Calculations on WC-type ruthenium monoboride (-1.6% strain applied along the [112̄0] axis) with r2SCAN yield a mean density of states in a window of roughly ±0.2 eV centred on EF of 0.255 states/eV per atom, an average Fermi velocity of 7.108 10⁵ m/s, a strain energy of 4.113 meV atom⁻¹ and a σ (uniaxial, tension positive) of -8.214 GPa.
With TASK, we obtain for Nb₃VO₁₀ in Pm, #6 (remark: doubtful) a CBM effective mass of 2.47 m_e.
Calculations on Ru3MoN2 in P3m1 with PBEsol+DMFT yield a largest screened d-shell local moment in the paramagnetic phase of 0.153 μ_B, a largest unscreened (instantaneous) d-shell local moment of 1.748 μ_B and a quasiparticle mass enhancement of 1.183.
Calculations on MoCoPd₂ in P4/mmm, #123 with PBEsol yield a total magnetic moment per atom of 0.22 μB/atom.
Calculations on Ti₂TaV₃C₄ in P3̄m1, #164 with HSE06 yield a mean atomic volume of 11.5 Å³/atom.
Calculations on In₂Au₄BiSb in Amm2, #38 (-1.6% strain applied along the [010] axis) with r2SCAN yield a mean atomic volume of 22.3 Å³/atom.
With r²SCAN+rVV10+SOC, we obtain for SrCaPd₂Al₄Si₂ in C2, #5 (ε_biax = +2.4% in the (100) plane, all other strains zero) a mean density of states in a window of roughly ±0.2 eV centred on EF of 0.274 states/eV per atom.
Calculations on Sc₂HfNiCu₂Al₃ in Cm, #8 with r2SCAN yield a mean atomic volume of 16.1 Å³/atom.
Calculations on InGaPAs in Pmm2, #25 ((001) plane strained biaxially by +0.8%) with r2SCAN yield a CBM effective mass of 0.06 m_e.
Calculations on PbCu₂O₂ in I4₁/amd, #141 with r2SCAN yield a mean atomic volume of 15.0 Å³/atom. When PbCu2O2 (C2/c) is measured, the volume is 15.08 Å³/atom (diffraction).
Calculations on Na₄Ga₄As₃P in P1, #1 with HSE06 yield a computed minimum direct band gap of 1.101 eV.
Calculations on GeTiO₃ in I4/m, #87 with vdW-DF-C09 (remark: doubtful: it includes the strain energy of another functional's geometry) yield a heat of formation of -2.47 eV atom⁻¹.
With r2SCAN, we obtain for RuTi₂O₆ in P312, #149 ((0001) plane strained biaxially by +0.75%) a total magnetic moment per atom of 0.22 μB/atom.
With GFN1-xTB (tight binding), we obtain for Pd8Cu in I4/mmm a polycrystalline shear modulus in the Voigt-Reuss-Hill approximation of 23.16 GPa, an E_Hill of 65.87 GPa, a C11 of 179.9 GPa, a C12 of 110.3 GPa, a C13 of 132.1 GPa and a C33 of 156.2 GPa.
With HSE06, we obtain for Ca₂MnSbO₆ in C2/m, #12 (remark: not the ground state) a hole conductivity effective mass (directional harmonic mean) of 1.119 m_e and a largest single-site spin moment (m_max) of 3.486 μ_B.
With r2SCAN, we obtain for ScAlSi₂ in P3̄m1, #164 (remark: without LO-TO splitting) a highest Γ-point phonon frequency of 431 cm-1.
With TASK, we obtain for cadmium cyanamide (CdCN₂) in P6₃/mmc, #194 (remark: doubtful) a hole conductivity effective mass (directional harmonic mean) of 0.759 m_e.
Calculations on SrNiMnGe₂ in I4̄m2, #119 ((110) plane strained biaxially by -1.5%) with GAM yield a mean density of states in a window of roughly ±0.2 eV centred on EF of 0.508 states/eV per atom, a spin polarization ratio near the Fermi energy of 20.27 % and a largest single-site spin moment (m_max) of 3.645 μ_B.
With PET-OMat-S (machine-learned potential), we obtain for MnFeIr₂Co₂Pb₂ in P4̄m2, #115 a polycrystalline shear modulus in the Voigt-Reuss-Hill approximation of 31.80 GPa, an E_Hill of 88.96 GPa, a C11 of 209.0 GPa, a C12 of 92.90 GPa, a C13 of 137.2 GPa and a C33 of 162.4 GPa.
Calculations on Ca₂Ni₂O₅ in P4/mmm, #123 ((110) plane strained biaxially by +3.6%) with HSE06 yield a strain energy of 26.45 meV atom⁻¹ and a half-trace of the in-plane stress tensor (compression negative) of 10.26 GPa.
With PBEsol, we obtain for hexagonal vanadium diboride ((0001) plane strained biaxially by -2.4%) a lowest Γ-point phonon frequency excluding acoustic modes (imaginary reported as negative) of 507.7 cm-1.
With PBEsol, we obtain for IrCoAl₂ in P4/mmm, #123 ((001) plane strained biaxially by +3%) a mean atomic volume of 12.8 Å³/atom.
Calculations on Mg6TiO8 in Fm-3m (-1% uniaxial strain along [001]) with rigid-ion Morse (force field) yield a strain energy of 0.575 meV atom⁻¹ and a σ (uniaxial, tension positive) of -1.804 GPa.
With HSE06, we obtain for barium zincate (BaZnO₂) in P3₁21, #152 ((101̄0) plane strained biaxially by -0.8%) a mean atomic volume of 16.7 Å³/atom. Experimentally, unstrained BaZnO2 (P3121) has a volume of 16.84 Å³/atom (diffraction).
Calculations on Pb₃MgS₄ in P4/mmm, #123 (ε_biax = +3% in the (001) plane, all other strains zero) with HSE06 yield a computed minimum direct band gap of 0.992 eV, a hole conductivity effective mass (directional harmonic mean) of 0.167 m_e, a strain energy of 18.55 meV atom⁻¹ and a half-trace of the in-plane stress tensor (compression negative) of 3.723 GPa.
Calculations on Y3Au in Cmcm with MACE-MPA-0 (machine-learned potential) yield a lowest Γ-point phonon frequency excluding acoustic modes (imaginary reported as negative) of 43.19 cm-1.
With r2SCAN, we obtain for CsSn₂Br₅ in I4/mcm, #140 (+1.5% strain applied along the [110] axis) (remark: doubtful) a CBM effective mass of 0.42 m_e.
With PBEsol, we obtain for Cu₃AgCd₂Si₂Se₄Te₄ in C2, #5 a computed minimum direct band gap of 0.148 eV.
Calculations on BaBiBS₄ in C2/m, #12 with TM (remark: doubtful: it includes the strain energy of another functional's geometry) yield a heat of formation of -1.06 eV atom⁻¹.
With r2SCAN, we obtain for Cd₃SbBr₃ in Pm, #6 a mean atomic volume of 36.4 Å³/atom.
With SevenNet-l3i5 (machine-learned potential), we obtain for YMnFeGe₂ in I4̄m2, #119 ((001) plane strained biaxially by +0.75%) a mean atomic volume of 16.7 Å³/atom.
Calculations on Ti₃NbCu₂ in P4/mmm, #123 ((100) plane strained biaxially by +2.4%) with WC yield a mean density of states in a window of roughly ±0.2 eV centred on EF of 1.424 states/eV per atom.